Calculated properties

Ba2Sr2RhAu in P-4m2 by PET-OMat-S (machine-learned potential) -> volume per atom 38.2 A^3/atom
FeZn2 in I41/amd by DFT-PBEsol -> volume per atom 12.5 A^3/atom
monoclinic MgSiO$_{3}$ in Cm by DFT-PBEsol -> volume per atom 9.9 A^3/atom; vs measured: MgSiO3 (Pbca): volume 10.39 Å³/atom (diffraction)
orthorhombic Rb$_{2}$MgHF$_{3}$ in Immm by DFT (r2SCAN) -> volume per atom 16.3 A^3/atom
monoclinic intermetallic InAu$_{2}$SnBi in C2/m by DFT-PBEsol -> volume per atom 24.6 A^3/atom
monoclinic Ta$_{4}$C$_{2}$Se$_{3}$S in Pm by r²SCAN+D3(BJ) -> volume per atom 16.9 A^3/atom
Hf2CrB6 in P6/mmm by DFT-PBEsol -> volume per atom 9.1 A^3/atom
monoclinic Y$_{6}$GeTe$_{3}$Se$_{2}$ in C2/m by hybrid DFT (HSE06) -> volume per atom 26.7 A^3/atom
cubic GaAlGe (gallium aluminum germanide) in F$\bar{4}$3m by MACE-MPA-0 (machine-learned potential) -> volume per atom 20.2 A^3/atom
orthorhombic Sc$_{3}$CP in Cmcm by DFT (r2SCAN) -> volume per atom 16.6 A^3/atom
monoclinic KAsF$_{4}$ in C2 by vdW-DF-C09 -> volume per atom 15.8 A^3/atom
orthorhombic intermetallic Ag$_{5}$Cu$_{4}$ in Fmmm by DFT-PBEsol -> volume per atom 14.3 A^3/atom
orthorhombic Sc$_{2}$AlP$_{3}$ (scandium aluminum phosphide) in C222 by DFT-PBEsol -> volume per atom 23.7 A^3/atom
orthorhombic intermetallic TiIr$_{2}$ in Pnma by hybrid DFT (HSE06) -> volume per atom 14.4 A^3/atom
tetragonal intermetallic AgCu$_{2}$Al$_{2}$ in P4/mbm by DFT (r2SCAN) -> volume per atom 14.1 A^3/atom
monoclinic Mg$_{2}$Hg$_{8}$SeS$_{7}$Te$_{2}$ in C2 by SevenNet-0+D3(BJ) (machine-learned potential) -> volume per atom 27.2 A^3/atom
rhombohedral InGa$_{3}$ScAlN$_{6}$ in R3 by PET-OMat-S (machine-learned potential) -> volume per atom 12.7 A^3/atom
monoclinic La$_{8}$P$_{4}$SeS$_{2}$ in C2/m by hybrid DFT (HSE06) -> volume per atom 28.5 A^3/atom
orthorhombic CoC$_{4}$N$_{2}$H$_{4}$Cl$_{2}$ in Cmmm by rVV10 (remark: doubtful) -> volume per atom 11.0 A^3/atom; vs measured: volume 11.60 Å³/atom (180 K, diffraction)
L10 AuCu by DFT-PBEsol -> volume per atom 14.2 A^3/atom; vs measured: volume 14.39 Å³/atom (diffraction)
tetragonal SrAg$_{2}$Te$_{2}$ (strontium silver telluride) in I4/mmm by PET-OMAD-S (machine-learned potential) -> volume per atom 26.6 A^3/atom
rhombohedral CsCa$_{2}$O$_{6}$I in R3 by DFT-PBEsol -> volume per atom 16.0 A^3/atom
Pd13Sn2 in P-1 by PET-OMat-S (machine-learned potential) -> volume per atom 15.9 A^3/atom
orthorhombic NbMoS$_{4}$ (niobium molybdenum sulfide) in Pmmn by r²SCAN+D3(BJ) -> volume per atom 18.6 A^3/atom
tetragonal intermetallic Sc$_{2}$TaCo$_{3}$ in P4/mmm by hybrid DFT (HSE06) (remark: doubtful: the cell isn't fully relaxed) -> volume per atom 15.7 A^3/atom
cubic Y$_{2}$Ir$_{2}$O$_{7}$ (yttrium iridium oxide) in Fd$\bar{3}$m by hybrid DFT (HSE06) -> volume per atom 11.8 A^3/atom
orthorhombic SnGe$_{3}$Se$_{3}$S in Amm2 by BEEF-vdW -> volume per atom 25.1 A^3/atom
cubic Cs$_{2}$PdH$_{6}$ (cesium palladium hydride) in Fm$\bar{3}$m by LAK -> volume per atom 20.4 A^3/atom
orthorhombic CdMg$_{2}$HgS$_{3}$Se in Amm2 by PET-OMat-S+D3(BJ) (machine-learned potential) -> volume per atom 24.7 A^3/atom
tetragonal Sc$_{4}$Sn$_{2}$N (scandium tin nitride) in I4/mmm by PET-MAD-S 1.6 (machine-learned potential) -> volume per atom 20.4 A^3/atom
tetragonal Na$_{5}$BrI$_{4}$ in I4/mmm by hybrid DFT (HSE06) -> volume per atom 32.8 A^3/atom
tetragonal intermetallic V$_{2}$MoPd in P4/nmm by hybrid DFT (HSE06) -> volume per atom 14.1 A^3/atom